Calculated properties

We ran r²SCAN on tetragonal Se1 Si1 Zr1 (P4/nmm, no. 129) and found that its density ρ is 5.80 g/cm³, its energy relative to competing phases is -87 meV atom⁻¹, its cohesive energy (E_coh) is 5.50 eV/atom and its DOS at EF is 0.08 per eV per atom. Experiment gives it a density of 5.98 g/cm³ (tetragonal, X-ray density).

When rhombohedral Ni16 O48 Si1 Sn15 (R3, no. 146) is calculated with r2SCAN+U, the heat of formation is -1.7 eV/atom.

We ran r²SCAN on orthorhombic scandium titanium oxide Sc2TiO5 (Cmc2_1, no. 36) and found that its E_f(V_O) at the surface is 5.96 eV.

When silver at an interstitial site (Ag_i) in beta-Gd2Mo3O12 (P-42_1m, no. 113) is calculated with r²SCAN, the V(host + one Ag atom) − V(host) is -2.4 Å³ and the change in total magnetic moment of the cell on adding one Ag atom is 0.00 μB.

When Fe2Co2Al (R-3m) is calculated with r²SCAN, the heat of formation is -0.3 eV/atom.

We ran r²SCAN on the (110) facet of orthorhombic gallium tantalum oxide GaTaO4 (Pnc2, no. 30) and found that its CBM depth below vacuum (semi-local functional) is 4.23 eV and its IE (semilocal DFT) is 8.18 eV.

We ran the study of adsorption in HSE06+D4 (starting from r2SCAN+rVV10's structures) on the (102) facet of tetragonal copper magnesium indium telluride CuMg2InTe4 (I-42m, no. 121) and found that its O* adsorption energy ΔE_ads (hybrid DFT, HSE06+D4) is 0.89 eV, its S* adsorption energy ΔE_ads (hybrid DFT, HSE06+D4) is 0.07 eV and its HSE06+D4 adsorption energy difference (O minus S) is 0.821 eV.

When a dilute Al solute in FeB-type HfSi is calculated with r²SCAN, the Si-site substitutional solution enthalpy of Al is -0.27 eV, the ΔH_sol(Al on Si site) at saturation is 0.11 eV and the ΔV per Al-for-Si substitution is 3.9 Å³.

We ran r²SCAN on orthorhombic calcium palladium phosphide Ca3Pd4P4 (Pmmm, no. 47) and found that its bulk modulus B is 104 GPa.

We ran r2SCAN+rVV10 on D019 Ni3In and found that its highest magnetic moment on any atom is 0.42 μB, its μ0M is 0.00 T, its magnitude of the spin polarization at the Fermi level is 0.00 % and its E(lowest non-FM order) − E(FM) is -4 meV per magnetic atom.

When cubic Y2O3 (Ia-3) (no spin) is calculated with r2SCAN+rVV10, the mean atomic volume is 15 Å^3/atom. Measurements on Y2O3 (Ia-3) find a volume of 14.81 Å³/atom (diffraction).

We ran HSE06 on InGaO3 II and found that its net magnetization is 0.0 μB/atom.

We ran r²SCAN on rhombohedral lithium terbium sulfide LiTbS2 (R-3m, no. 166) (remark: 4f moments left out) and found that its net magnetization is 0.0 μB/atom.

We ran r²SCAN on Y2CuSi3 (Fmmm) and found that its heat of formation is -0.8 eV/atom.

We ran r²SCAN on triclinic N32 O1 Sc24 Y8 (P1, no. 1) (no spin) and found that its density ρ is 4.74 g/cm³ and its cohesive energy (E_coh) is 6.45 eV/atom.

We ran RPBE on the (101) facet of tetragonal tungsten boride W2B (I4/mcm, no. 140) and found that its surface energy γ is 3.1 J/m².